Computed values

1. ZnSn2Pb3S6 (space group P4mm, #99), under 0.5 GPa: DFT (r2SCAN) unit-cell parameter a 4.124 Å, unit cell dimension c 17.41 Å, crystallographic density D_x 6.265 g/cm3, average distance from each atom to its closest neighbor 2.637 Å, shortest center-to-vertex distance in the Sn coordination polyhedron 2.697 Å, longest Sn–X distance (X = first-shell neighbor) 2.917 Å
2. MgCu2O3 (space group Pmmn), -1.5% biaxial strain in the (001) plane: DFT (PBEsol) unit-cell parameter a 3.961 Å, unit-cell edge length b 9.179 Å, unit cell dimension c 3.230 Å, crystallographic density D_x 5.640 g/cm3, average distance from each atom to its closest neighbor 1.923 Å, shortest center-to-vertex distance in the O coordination polyhedron 1.893 Å [lab value: MgCu2O3 (Pmmn): a = 4, b = 9.35, c = 3.19 Å (diffraction, on the paper's own axes)]
3. GaCu2Sr (space group R-3m, #166), uniaxial strain ε = -1% along [0001]: DFT (r2SCAN) unit-cell parameter a 4.250 Å, unit cell dimension c 15.79 Å, crystallographic density D_x 5.737 g/cm3, average distance from each atom to its closest neighbor 2.604 Å, shortest center-to-vertex distance in the Cu coordination polyhedron 2.478 Å, longest Cu–X distance (X = first-shell neighbor) 2.551 Å [lab value: unstrained GaCu2Sr (R-3m): a = 4.271, c = 15.925 Å (diffraction)]
4. lithium fluoride: DFT (PBE) unit-cell parameter a 4.059 Å, crystallographic density D_x 2.576 g/cm3, average distance from each atom to its closest neighbor 2.030 Å [lab value: a = 4.03 Å (rock-salt), density 2.64 g/cm³ (cubic, 298 K)]
5. Ti2SiO6 (space group C2, #5): DFT (PBEsol) unit-cell parameter a 9.177 Å, unit-cell edge length b 5.566 Å, unit cell dimension c 5.933 Å, crystallographic density D_x 2.409 g/cm3, average distance from each atom to its closest neighbor 1.712 Å, conventional-cell β 91.01 °
6. Au2Sr (space group P6/mmm, #191), -0.5% biaxial strain parallel to (0001): DFT (PBE) unit-cell parameter a 4.776 Å, unit cell dimension c 3.961 Å, crystallographic density D_x 10.22 g/cm3, average distance from each atom to its closest neighbor 2.970 Å, shortest center-to-vertex distance in the Au coordination polyhedron 2.757 Å, longest Au–X distance (X = first-shell neighbor) 2.757 Å
7. TiCuAl2 (space group Imm2), +1.5% uniaxial strain along [010]: DFT (PBE) unit-cell parameter a 2.733 Å, unit-cell edge length b 9.002 Å, unit cell dimension c 4.944 Å, crystallographic density D_x 4.515 g/cm3, average distance from each atom to its closest neighbor 2.666 Å, shortest center-to-vertex distance in the Cu coordination polyhedron 2.644 Å
8. ordered W0.5Mo0.5 (space group Cmmm, #65), +1% biaxial strain parallel to (001): DFT (PBE) unit-cell parameter a 3.204 Å, unit-cell edge length b 4.537 Å, unit cell dimension c 13.33 Å, crystallographic density D_x 14.38 g/cm3, average distance from each atom to its closest neighbor 2.735 Å, shortest center-to-vertex distance in the Mo coordination polyhedron 2.728 Å
9. ordered Zr0.125Hf0.875Si (space group Pmmm, #47), under 4 GPa: DFT (r2SCAN) unit-cell parameter a 3.840 Å, unit-cell edge length b 7.591 Å, unit cell dimension c 9.294 Å, crystallographic density D_x 9.595 g/cm3, average distance from each atom to its closest neighbor 2.697 Å, shortest center-to-vertex distance in the Zr coordination polyhedron 2.710 Å
10. Ni4PdPtFe2 (space group Pmmm, #47): DFT (PBEsol) unit-cell parameter a 3.611 Å, unit-cell edge length b 3.627 Å, unit cell dimension c 7.248 Å, crystallographic density D_x 11.33 g/cm3, average distance from each atom to its closest neighbor 2.556 Å, shortest center-to-vertex distance in the Fe coordination polyhedron 2.553 Å
11. ordered Zr0.5Ti0.5Si2 (space group F222, #22): DFT (PBE) unit-cell parameter a 4.967 Å, unit-cell edge length b 8.492 Å, unit cell dimension c 8.814 Å, crystallographic density D_x 4.492 g/cm3, average distance from each atom to its closest neighbor 2.610 Å, shortest center-to-vertex distance in the Si coordination polyhedron 2.591 Å
12. ordered HfSn0.5Ge0.5O4 (space group Immm, #71): DFT (r2SCAN) unit-cell parameter a 6.251 Å, unit-cell edge length b 6.658 Å, unit cell dimension c 6.710 Å, crystallographic density D_x 8.043 g/cm3, average distance from each atom to its closest neighbor 1.969 Å, shortest center-to-vertex distance in the Hf coordination polyhedron 2.049 Å
13. Ni2CoSi6 (space group P-3m1, #164): DFT (PBEsol) unit-cell parameter a 3.764 Å, unit cell dimension c 9.330 Å, crystallographic density D_x 5.002 g/cm3, average distance from each atom to its closest neighbor 2.292 Å, shortest center-to-vertex distance in the Co coordination polyhedron 2.267 Å, longest Co–X distance (X = first-shell neighbor) 2.298 Å
14. Ti3NbO8 (space group C2/m, #12), -0.75% biaxial strain parallel to (001): DFT (PBE) unit-cell parameter a 9.342 Å, unit-cell edge length b 5.941 Å, unit cell dimension c 4.748 Å, crystallographic density D_x 4.593 g/cm3, average distance from each atom to its closest neighbor 1.979 Å, shortest center-to-vertex distance in the Nb coordination polyhedron 1.995 Å
15. ordered Hf0.25Zr0.25Ti0.5O2 (space group Pmm2, #25): DFT (PBEsol) unit-cell parameter a 3.513 Å, unit-cell edge length b 4.920 Å, unit cell dimension c 6.896 Å, crystallographic density D_x 6.875 g/cm3, average distance from each atom to its closest neighbor 2.075 Å
16. CoNi2Cu3Sn2 (space group Pm), +3% uniaxial strain along [100]: DFT (PBEsol) unit-cell parameter a 4.840 Å, unit-cell edge length b 4.193 Å, unit cell dimension c 5.163 Å, crystallographic density D_x 9.579 g/cm3, average distance from each atom to its closest neighbor 2.549 Å, shortest center-to-vertex distance in the Co coordination polyhedron 2.579 Å
17. ReWTe4 (space group P-6m2, #187): r2SCAN+rVV10 unit-cell parameter a 3.619 Å, unit cell dimension c 13.85 Å, crystallographic density D_x 9.303 g/cm3, average distance from each atom to its closest neighbor 2.708 Å, shortest center-to-vertex distance in the Te coordination polyhedron 2.677 Å, longest Te–X distance (X = first-shell neighbor) 2.739 Å
18. ordered Cs0.5Rb0.5 (space group P4/mmm, #123): DFT (PBE) (remark: doubtful) unit-cell parameter a 5.677 Å, unit cell dimension c 6.319 Å, longest Cs–X distance (X = first-shell neighbor) 6.319 Å
19. cubic silicon nitride, under 16 GPa: DFT (PBE) unit-cell parameter a 7.683 Å, crystallographic density D_x 4.109 g/cm3, average distance from each atom to its closest neighbor 1.790 Å, shortest center-to-vertex distance in the N coordination polyhedron 1.759 Å, longest N–X distance (X = first-shell neighbor) 1.867 Å, (V − V_0)/V_0 -4.795 % [lab value: Si3N4 (cubic spinel (gamma), Fd-3m) at ambient pressure: a = 7.738 Å (powder, quoted from earlier experiment); Si3N4 (γ (cubic spinel), Fd-3m) at ambient pressure: density 4.012 g/cm³ (polycrystal)]
20. ordered Mg0.5Zn0.5O (space group C2/m, #12): DFT (PBE) unit-cell parameter a 10.07 Å, unit-cell edge length b 3.038 Å, unit cell dimension c 5.249 Å, crystallographic density D_x 5.109 g/cm3, average distance from each atom to its closest neighbor 2.133 Å
21. Al2GaN3 (space group Immm, #71), +1% biaxial strain parallel to (001): DFT (PBE) unit-cell parameter a 2.957 Å, unit-cell edge length b 4.181 Å, unit cell dimension c 8.763 Å, crystallographic density D_x 5.080 g/cm3, average distance from each atom to its closest neighbor 2.054 Å, shortest center-to-vertex distance in the Ga coordination polyhedron 2.090 Å
22. pyrite-type CdS2: DFT (PBEsol) unit-cell parameter a 6.286 Å, crystallographic density D_x 4.721 g/cm3, average distance from each atom to its closest neighbor 2.277 Å, shortest center-to-vertex distance in the Cd coordination polyhedron 2.681 Å, longest Cd–X distance (X = first-shell neighbor) 2.681 Å [lab value: a = 6.303 Å (pyrite)]
23. ordered W0.5Mo0.5SeTe (space group P3m1, #156), under 1 GPa: PBE+D3(BJ) unit-cell parameter a 3.373 Å, unit cell dimension c 13.06 Å, crystallographic density D_x 8.938 g/cm3, average distance from each atom to its closest neighbor 2.596 Å, shortest center-to-vertex distance in the Mo coordination polyhedron 2.534 Å, longest Mo–X distance (X = first-shell neighbor) 2.707 Å
24. Sn6P3I2Cl (space group C2/m, #12), under 0.5 GPa: DFT (PBE) unit-cell parameter a 7.248 Å, unit-cell edge length b 12.58 Å, unit cell dimension c 7.911 Å, crystallographic density D_x 5.293 g/cm3, average distance from each atom to its closest neighbor 2.950 Å, mean bond length between the P site and its 6 nearest neighbours 2.837 Å
25. AlGaInSb3 (space group Cm, #8), starting from monoclinic Cm structure 1: DFT (PBEsol) unit-cell parameter a 7.669 Å, unit-cell edge length b 13.29 Å, unit cell dimension c 7.673 Å, crystallographic density D_x 5.191 g/cm3, average distance from each atom to its closest neighbor 2.680 Å, conventional-cell β 109.3 °
26. Ti2TaNbN4 (space group R3m), +0.8% biaxial strain in the (0001) plane: DFT (r2SCAN) unit-cell parameter a 3.067 Å, unit cell dimension c 30.10 Å, crystallographic density D_x 8.647 g/cm3, average distance from each atom to its closest neighbor 2.148 Å, shortest center-to-vertex distance in the Ta coordination polyhedron 2.174 Å, longest Ta–X distance (X = first-shell neighbor) 2.189 Å
27. ReMo2TaS8 (space group P2/m, #10), under 3 GPa: r2SCAN+D3(BJ) unit-cell parameter a 5.521 Å, unit-cell edge length b 3.195 Å, unit cell dimension c 11.80 Å, crystallographic density D_x 6.580 g/cm3, average distance from each atom to its closest neighbor 2.407 Å, shortest center-to-vertex distance in the S coordination polyhedron 2.394 Å
28. NiMnB2P2 (space group Pm, #6), +1.2% biaxial strain parallel to (010): DFT (PBEsol) unit-cell parameter a 4.543 Å, unit-cell edge length b 2.973 Å, unit cell dimension c 5.030 Å, crystallographic density D_x 5.096 g/cm3, average distance from each atom to its closest neighbor 2.017 Å, shortest center-to-vertex distance in the P coordination polyhedron 1.962 Å
29. ordered AlP0.5Sb0.5 (space group R3m, #160), +0.8% biaxial strain parallel to (0001): DFT (PBEsol) unit-cell parameter a 4.139 Å, unit cell dimension c 20.15 Å, crystallographic density D_x 3.443 g/cm3, average distance from each atom to its closest neighbor 2.456 Å, shortest center-to-vertex distance in the P coordination polyhedron 2.373 Å, longest P–X distance (X = first-shell neighbor) 2.480 Å
30. Pb2Cd2CuAu (space group F222, #22): DFT (PBE) unit-cell parameter a 5.367 Å, unit-cell edge length b 10.12 Å, unit cell dimension c 10.22 Å, crystallographic density D_x 10.76 g/cm3, average distance from each atom to its closest neighbor 2.905 Å, shortest center-to-vertex distance in the Pb coordination polyhedron 3.040 Å
31. niobia (space group Pbam, #55), +1.5% biaxial strain parallel to (001): DFT (PBE) unit-cell parameter a 5.825 Å, unit-cell edge length b 12.32 Å, unit cell dimension c 3.608 Å, crystallographic density D_x 3.409 g/cm3, average distance from each atom to its closest neighbor 1.857 Å, shortest center-to-vertex distance in the Nb coordination polyhedron 1.801 Å [lab value: unstrained Nb2O5 (phase not stated): density 4.47 g/cm³ (given as specific gravity)]
32. RuMnO3 (space group R3c, #161), +2% biaxial strain parallel to (0001): DFT (PBE) unit-cell parameter a 5.108 Å, unit cell dimension c 13.92 Å, crystallographic density D_x 6.462 g/cm3, average distance from each atom to its closest neighbor 1.979 Å, shortest center-to-vertex distance in the O coordination polyhedron 1.961 Å, longest O–X distance (X = first-shell neighbor) 2.118 Å